## Ca2PdSe in R-3m
WC results
calculated smallest direct gap: 0.401 eV

## InSbF6 in C2/m, +0.75% shear strain between [100] and [010]
DFT-PBEsol results
calculated smallest direct gap: 3.429 eV

## FrLi3S2 in P-3m1, ε_biax = +2% in the (10-10) plane, all other strains zero
DD-PBE0 results
calculated smallest direct gap: 5.136 eV

## IO3Rb in Pmn2_1
HLE17 results
calculated smallest direct gap: 2.791 eV
experiment: IO3Rb (R3m): optical gap 4.0 eV (at an unstated temperature)